| Compound | Symmetry | Case | Functional | Remark | Result | lab value |
|---|---|---|---|---|---|---|
| Al₂CTe | No. 122 | - | PET-OMat-S (machine-learned potential) | without LO-TO splitting | top zone-centre optical mode 694 cm^-1 | - |
| ZrSc2Pt3Pd3In3 | Imm2 | +2% biaxial strain in the (100) plane | PBEsol | without LO-TO splitting | top zone-centre optical mode 214 cm^-1 | - |
| LaHfNi₂Ge₂ | No. 164 | - | MACE-MPA-0 (machine-learned potential) | - | ΔEf -0.8 eV/atom | - |
| SnSi₃ | No. 115 | at a pressure of 0.5 GPa | PET-MAD-S 1.6 (machine-learned potential) | - | lowest Γ-point phonon frequency excluding acoustic modes (imaginary reported as negative) 110.3 cm^-1 | - |
| 2H-MoTe2 | P63/mmc | - | rev-vdW-DF2 | - | volume per atom 26 Å³ per atom | volume 24.96 Å³/atom (diffraction) |
| VCo₂Zn | No. 139 | - | r2SCAN | - | electronic density of states near the Fermi level (within about 0.4 eV) 0.607 states/eV per atom; degree of spin polarisation around EF 41.15 %; largest normal-mode wavenumber at the simulation cell's Brillouin-zone center 286.1 cm^-1; highest spin moment of any atom 0.897 μB | - |
| AgTeF₆ | No. 225 | - | optB88-vdW | - | electronic density of states near the Fermi level (within about 0.2 eV) 0.161 states/eV per atom | - |
| ZrIn₃ | No. 139 | - | PBEsol | - | volume per atom 22 Å³ per atom | - |